Calculated properties

Crystal & Space group & System & Theory & Result & experiment \\
\hline
NaLuTi2O6 & Pmn21 & - & HSEsol & volume 10.5 Å³/atom & - \\
rhombohedral calcium hafnium nitride (CaHfN2) & R-3m & - & strained cells' stresses (r2SCAN) & longitudinal elastic modulus (AMSET input) 370 GPa & - \\
trigonal NO2Ti6 & P-31m & - & r2SCAN meta-GGA & electron-phonon resistivity at 300 K along the direction of highest conductivity 80.11 μΩ cm & - \\
monoclinic CaCoO6Si2 & C2/c & - & r2SCAN+U & elastic shear modulus 64 GPa; modulus of elasticity 163 GPa & - \\
HgIn2S4 thiospinel & - & - & r2SCAN meta-GGA & volume 23.4 Å³/atom & volume 22.57 Å³/atom (diffraction) \\
monoclinic strontium yttrium tantalum oxide (Sr2YTaO6) & P2_1/c & - & Boltzmann equation in r2SCAN & relative coherence contribution to the lattice thermal conductivity at 300 K (BTE, r2SCAN) 15.94 %; anisotropy factor κ_lat(max)/κ_lat(min) at T = 300 K from the BTE with the r2SCAN meta-GGA 1.10; worst-direction phonon thermal conductivity k_ph at 300 K (Boltzmann transport, r2SCAN) 3.00 W/m·K; r2SCAN BTE mode-averaged phonon linewidth normalized by frequency at 300 K 3.09 %; r2SCAN direction-averaged lattice thermal conductivity κ_L at 300 K 3.1 W/m·K & - \\
tetragonal AgAl3As2Te2 & P-4m2 & - & HSE06 hybrid DFT & optical permittivity ε_opt 7.72; minimum optical phonon frequency at q = 0 36 1/cm; highest Γ-point phonon frequency including LO–TO splitting 383 1/cm & - \\
monoclinic P2Se6Sn2 & Pc & (010) facet & r2SCAN+rVV10 & valence band maximum below the vacuum level 5.73 eV & - \\